Simulation summary

Formula; Space group; Case; Functional; Remark; Result; observed
orthorhombic ordered Hg0.5Zn0.5S0.5Se0.5; No. 17; -; HISS; -; calculated bandgap energy 1.53 eV; -
tetragonal Zr3GeO8; No. 121; rhenium on the germanium site (ReGe), 1 out of 4; DFT-HSE06; -; "calculated largest gap near E_F 2.412 eV; calculated highest occupied to lowest unoccupied eigenvalue gap 1.653 eV; total spin moment per cell 1 μ_B"; -
(010)-oriented orthorhombic ordered In0.6Ga0.4P surface; No. 44; 10.1 Å thick film; r²SCAN+D3(BJ)-ATM; -; calculated minimum vertical band gap 1.508 eV; -
(11-20)-oriented rhombohedral Y2PtTe surface; No. 160; 10.3 Å thick film; DFT-HSE06; doubtful: it includes the strain energy of another functional's geometry; surface energy 1.00 J m-2; -
monoclinic BeMg2SeS2; No. 8; -; DFT-PBEsol; doubtful; CBM effective mass 0.42 m_e; -
orthorhombic Cd2BiAsO6; No. 36; neutral interstitial hydrogen (H_{i}), pure-element reservoirs, 40-atom supercell; DFT-PBEsol; -; E_f 0.76 eV; -
GeRhTe3; -; sheet; DFT-HSE06; -; EA 4.14 eV; -
(11-20)-oriented trigonal RbLiPdF6 surface; No. 149; 7.9 Å thick film; DFT-HSE06; -; EA 7.19 eV; -
rhombohedral MgPt2Zn2Ga2; No. 166; palladium on the platinum site (PdPt), 1 out of 8; r²SCAN+rVV10; -; energy of substitution 0.49 eV; -
HfZr4C5; I4/mmm; -; DFT-r2SCAN; -; density of states N(E) averaged over approximately E_F ± 0.2 eV 0.120 states/eV per atom; -
rhombohedral ordered Rb0.8K0.2H; No. 166; -; DFT-PBEsol; -; bulk modulus 13 GPa; -
hexagonal Ba2CuZn; No. 194; -; SevenNet-l3i5 (machine-learned potential); without LO-TO splitting; highest optical phonon frequency at Γ 161 cm^-1; -
trigonal NiPt2I9; No. 150; -; DFT-r2SCAN; -; net magnetization 0.09 μB/atom; -
tetragonal MgPtPd2; No. 123; lithium on the palladium site (LiPd), 1 out of 16; PET-OMAD-S (machine-learned potential); -; energy of substitution -0.30 eV; -
triclinic Zr5TiC6; No. 2; -; BEEF-vdW; -; density of states N(E) averaged over approximately E_F ± 0.4 eV 0.160 states/eV per atom; -
(010)-oriented monoclinic ordered CdS0.2Te0.8 surface; No. 8; 6.8 Å thick film; DFT-PBEsol; -; calculated bandgap energy 1.53 eV; -
SrCo2Ga2; P4/nmm; (100) surface, 8.3 Å film; optB88-vdW; -; net magnetization 0.16 μB/atom; -
Hf3Zr3FeSn2; P-62m; -; DFT (LDA); doubtful: it includes the strain energy of another functional's geometry; alloy formation enthalpy from the P-62m parent compounds Zr6FeSn2 and Hf6FeSn2 31.05 meV per atom; -
(10-11)-oriented trigonal Pd4Cu3Al2 surface; No. 164; 9.9 Å thick film; DFT-r2SCAN; doubtful; density of states N(E) averaged over approximately E_F ± 0.2 eV 0.397 states/eV per atom; -
cubic CrFe4Rh; No. 216; neutral rhodium vacancy (VRh), pure-element reservoirs, 24-atom supercell; PET-OMat-S (machine-learned potential); -; E_f 2.90 eV; -
monoclinic ordered Hf1.5Zr2.5CN; No. 5; -; DFT-r2SCAN; -; "mass per unit volume 8.721 g/cm3; ⟨d_NN⟩ 2.248 Å; a-axis lattice constant 6.428 Å; length of lattice vector b 9.620 Å; lattice parameter c 6.428 Å; cell angle beta (conventional cell) 90.48 °"; -
A-type Lu2O3; -; -; MACE-MPA-0 (machine-learned potential); -; "Hill-averaged shear modulus G_H 55.11 GPa; Hill-averaged Young's modulus 148.8 GPa; C11 283.3 GPa; C12 157.5 GPa; C13 107.5 GPa; C33 210.4 GPa"; "Lu2O3 (Ia-3): Young's modulus = 204 GPa; Lu2O3 (Mn2O3 type, Ia-3): shear modulus = 69.31 GPa (polycrystal, 293 K, 96% dense, resonance)"
tetragonal La4PdAg3; No. 123; -; DFT (LDA); -; density of states N(E) averaged over approximately E_F ± 0.4 eV 1.059 states/eV per atom; -
hexagonal Pt3Ag; No. 187; magnesium on the silver site (MgAg), 1 out of 9; DFT-r2SCAN; -; energy of substitution -1.70 eV; -
(100)-oriented tetragonal BaAgSeF surface; No. 129; 6.5 Å thick film; DFT-PBEsol; -; surface energy 0.63 J m-2; -
(010)-oriented monoclinic K5H3F2 surface; No. 12; 7.7 Å thick film; SevenNet-0+D3(BJ) (machine-learned potential); -; surface energy 0.47 J m-2; -
tetragonal MgTiNi2Bi2; No. 122; -; DFT-PBEsol; -; E_form -0.32 eV per atom; -
(11-20)-oriented trigonal RhCu2Al3 surface; No. 164; 8.4 Å thick film; DFT-r2SCAN; -; surface energy 1.44 J m-2; -
monoclinic Pd6Al5; No. 12; cadmium on the palladium site (CdPd) (13-fold site), 1 out of 18; DFT (LDA); doubtful: it includes the strain energy of another functional's geometry; energy of substitution 0.83 eV; -
Cu4Zn2SiGeS8; C2; -; PET-OMAD-S (machine-learned potential); -; E_form -0.55 eV per atom; -
shcherbinaite (V2O5); -; iron on the vanadium site (Fe_{V}), 1 out of 8; DD-r²SCANH; -; "calculated largest gap near E_F 3.005 eV; calculated highest occupied to lowest unoccupied eigenvalue gap 3.005 eV; total spin moment per cell 3 μ_B; highest spin magnetic moment among all atomic sites 2.161 μ_B"; undoped V2O5 (orthorhombic Pmmn): optical gap = 2.08 eV (powder, 300 K, UV-vis diffuse reflectance)
tetragonal CdAs2; No. 98; -; DD-RSH-CAM; -; "calculated largest gap near E_F 0.898 eV; calculated highest occupied to lowest unoccupied eigenvalue gap 0.898 eV"; band gap = 1.0 eV (298 K)